compound & space group & system & functional & remark & result & experiment \\
\hline
rhombohedral InSbSeTe₂ & R3m & under uniaxial strain of +1.5% in the [11̄00] direction & PET-OMat-S+D3(BJ) (machine-learned potential) & - & strain-induced change in total energy 0.845 meV atom⁻¹; uniaxial tensile stress (negative in compression) 0.656 GPa & - \\
Heusler TiCo₂Sn & Fm3̄m & - & DFT-PBE & doubtful & DOS within ~0.2 eV of EF 0.299 states/eV per atom & - \\
Au4Ag5Sb3 & P3m1 & - & DFT-r2SCAN & - & DOS within ~0.4 eV of EF 0.261 states/eV per atom & - \\
La3Ir2 & R-3 & - & DFT-r2SCAN & - & unit-cell parameter a 8.908 angstrom; lattice constant c 17.53 angstrom; mass density 9.937 g cm⁻³; average nearest-neighbor distance ⟨dNN⟩ 2.938 angstrom & - \\
In₂TeSe & - & 2D form & DFT-PBEsol & - & calculated direct band gap 1.127 eV & - \\
bcc Ta & - & - & BLYP & - & DOS within ~0.2 eV of EF 1.433 states/eV per atom; mean carrier speed at the Fermi energy 5.725 10⁵ m/s & - \\
cubic Ga₃AlN₄ & P4̄3m & under uniaxial strain of +1% in the [111] direction & DFT-PBEsol & - & strain-induced change in total energy 1.243 meV atom⁻¹; uniaxial tensile stress (negative in compression) 3.699 GPa & - \\
monoclinic Cs₃KAg₂Sb₂ & Pm & -3% equibiaxial strain in (001) & DFT-PBE & - & strain-induced change in total energy 2.788 meV atom⁻¹; mean in-plane stress σ∥ (positive = tensile) -0.347 GPa & - \\
rutile GeO2 & P42/mnm & - & rigid-ion Morse (force field) & - & atomic volume 9 Å³ per atom & volume 9.26 Å³/atom (diffraction) \\
orthorhombic Li₂BiSbS₄ & Pmma & - & DFT-PBE & - & ΔEf -0.6 eV atom⁻¹ & - \\
MoSTe & - & 2D form, +2% uniaxial strain along the shortest lattice vector & DFT-PBE & doubtful & conduction band minimum below the vacuum level 4.9 eV & - \\
HfGeO4 & I41/a & +1.5% biaxial strain in the (001) plane & DFT-PBEsol & - & calculated E_gap 4.0 eV & - \\
rhombohedral V₂CO & R3̄m & - & DFT (LDA) & - & atomic volume 9 Å³ per atom & - \\
tetragonal Ba₂Ti₂Co₂As₄O & I4/mmm & +2.4% biaxial strain in (001), no Poisson relaxation & CHGNet 0.3.0 (machine-learned potential) & - & strain-induced change in total energy 8.795 meV atom⁻¹; mean in-plane stress σ∥ (positive = tensile) 2.847 GPa & - \\
cubic BaSrZr₂O₆ & Fm3̄m & under an applied pressure of 16 GPa & DFT-PBE & - & electron band mass 0.47 mₑ & - \\
rhombohedral Sc₅Al₃N₈ & R3̄m & under an applied pressure of 8 GPa & r²SCAN+rVV10 & - & directionally averaged hole effective mass (harmonic mean) 0.443 mₑ & - \\
rhombohedral Y₂Sc₂InN₅ & R3m & - & PW91 & - & directionally averaged hole effective mass (harmonic mean) 0.431 mₑ & - \\
trigonal In₅AlAs₆ & P3m1 & - & DFT-PBE & - & ΔEf -0.3 eV atom⁻¹ & - \\
tetragonal KLaHf₂O₆ & I4̄2m & - & MACE-MPA-0 (machine-learned potential) & without LO-TO splitting & highest phonon wavenumber at q = 0 (without LO–TO splitting) 749 cm⁻¹ & - \\
HfGe4SiN8 & R3m & -1.6% biaxial strain in the (10-10) plane & HSE06@PBE & - & calculated E_gap 3.3 eV & - \\
triclinic KMoS₂ & P1̄ & - & DFT-PBEsol & - & unit-cell parameter a 6.755 angstrom; lattice constant b 6.884 angstrom; lattice constant c 7.475 angstrom; mass density 4.351 g cm⁻³; average nearest-neighbor distance ⟨dNN⟩ 2.542 angstrom; shortest S–neighbor distance in the first coordination shell 2.359 angstrom & - \\
SnS₂ & - & 2D form & PW91 & - & IP 6.9 eV & - \\
trigonal CrCoSeTe & P3m1 & - & DFT-PBEsol & - & magnetic moment per atom 1.2 μB per atom & - \\
trigonal Al₃P₂As & P3m1 & - & DFT-PBEsol & - & ε(0) 11 & - \\